PBE0 predicts that GeSiO₄ (C2) has a theoretical band gap of 6.76 eV. HSE06@PBE gives HgZn₃Se₄ (Pm) (under biaxial strain of -0.5% in the (010) plane) a theoretical band gap of 1.52 eV. rev-vdW-DF2 predicts that TaBiCa₂O₆ (Pmm2) has a theoretical band gap of 1.54 eV. rVV10+U predicts that VTiO₄ (Pmn2₁) has a theoretical band gap of 1.60 eV. r²SCAN+rVV10 predicts that monoclinic ferroelectric SnPS₃ has a theoretical band gap of 2.14 eV. DFT-PBE gives HfV2C3 (C2/m) (on the lattice of HfTa2C3) a theoretical band gap of 0.00 eV. WC predicts that GaScN₂ (P3m1) has a theoretical band gap of 2.13 eV. HSE06@PBE gives SnZnO₂ (P4mm) (pressure: 2 GPa) a theoretical band gap of 1.83 eV. When unstrained BN (P-6m2) is measured, the optical gap is 6.04 eV (deep-UV cryogenic micro-photoluminescence of the exciton). rev-vdW-DF2 gives BN (boron nitride) (P6̄m2) (under biaxial strain of -1% in the (0001) plane) a theoretical band gap of 4.34 eV. GW (G0W0 from PBE) predicts that antifluorite dilithium telluride (Fm3̄m) has a theoretical band gap of 3.71 eV. HSE06@PBE gives AlGaIn₃P₂As₃ (Cm) a theoretical band gap of 1.10 eV. As measured, MoSSe (P3m1) has a band gap of 1.96 eV (film, 1 layer, 13 K, scanning tunnelling spectroscopy). GW (G0W0 from PBE) predicts that MoSSe (P6₃mc) (under biaxial strain of +1.6% in the (0001) plane) (remark: doubtful) has a theoretical band gap of 1.16 eV. Experimentally, SiC (4H, P63mc) at ambient pressure has a band gap of 3.27 eV (indirect, exciton gap). DFT-PBEsol predicts that 4H-carborundum (pressure: 2 GPa) has a theoretical band gap of 2.12 eV. PW91 predicts that a free-standing 2D crystal of SnGeSSe (in-plane strain: +4%, biaxial) has a theoretical band gap of 1.35 eV. DFT-PBE gives AlGaSc₂O₆ (P6̄m2) a theoretical band gap of 3.40 eV. DFT (LDA) gives InSbCl₃I₃ (P3) a theoretical band gap of 1.79 eV. DFT-PBEsol predicts that Ba3Zr2TiO9 (P4/mmm) has a theoretical band gap of 1.85 eV. Measurements on BaF2 (Fm-3m) find a band gap of 11.0 eV (cubic fluorite). GW (G0W0 from PBE) predicts that cubic barium difluoride (Fm3̄m) has a theoretical band gap of 9.63 eV. DFT-PBE gives Ni₃Co₃Fe₂ (P4̄m2) (+4.5% shear, axes [110] and [001]) a theoretical band gap of 0.00 eV. optB86b-vdW gives WVTaN₃ (Amm2) a theoretical band gap of 0.00 eV. DFT (LDA) predicts that HfZr4TiN6 (Pm) has a theoretical band gap of 0.00 eV. DFT-PBE gives YAlO₃ (yttrium monoaluminate) (Imma) a theoretical band gap of 4.39 eV. DFT-PBEsol predicts that Zn₂CdCaO₄ (Amm2) ((010) in-plane biaxial strain of +3%, no out-of-plane cell relaxation) has a theoretical band gap of 0.69 eV. HSE06@PBE gives Ba3HfSn2O9 (P4/mmm) (+1% uniaxial strain along [110], other dimensions held) a theoretical band gap of 3.15 eV.